1. Mo5B2Si in I4/mcm, +1.2% biaxial strain in the (001) plane: DFT-r2SCAN volume 12.7 Å^3/atom; vs experiment: unstrained Mo5B2Si (I4/mcm): volume = 12.46 Å³/atom (diffraction)
2. Hf₂CaBaO₆ in P4/mmm, no. 123: SCAN electron band mass 0.50 m0
3. NiAlCo₂ in Pmmm, no. 47: PET-OMat-S (machine-learned potential) volume 11.4 Å^3/atom
4. Zn₅MgSe₆ in P3m1, no. 156: DFT (LDA) crystallographic density Dx 5.116 g/cm³, mean nearest-neighbour distance 2.427 Å, length of lattice vector a 3.968 Å, lattice constant c 19.64 Å, avg. NN distance at the Se site (4 neighbors) 2.439 Å
5. Ge₂Si in Imm2, no. 44: Tersoff (force field) volume 21.7 Å^3/atom
6. AlY₂Si₂ in Immm, no. 71, uniaxial [010] strain of +1.5%: DFT-r2SCAN volume 20.5 Å^3/atom; vs experiment: unstrained AlY2Si2 (Immm): volume = 20.17 Å³/atom (diffraction)
7. NbZrPb₂O₆ in P4/mmm, no. 123, pressure: 10 GPa: PBE+SOC computed bandgap energy 0.00 eV
8. ScTi₂LaO₆ in Cm, no. 8: DFT-PBEsol avg. NN distance at the Sc site (2 neighbors) 2.096 Å